C4H7Al3FN2O12P3 (P-1): calculated and measured properties

Volume. Calculations give 11.68 Å³/atom with r2SCAN+rVV10. Measurements give 11.90 Å³/atom (293 K, diffraction).